First-principles data

crystal & space group & experiment & method & maximum local magnetic moment [μB] & magnetization [T] & energy by which FM order is favored over the best competing order [meV per magnetic atom] \\
\hline
Cr$_{2}$F$_{5}$ & C2/c, monoclinic & ordered moment 2.66 μB (for Cr, 2 K, neutron powder diffraction) & r2SCAN & 3.04 & 0.00 & -12 \\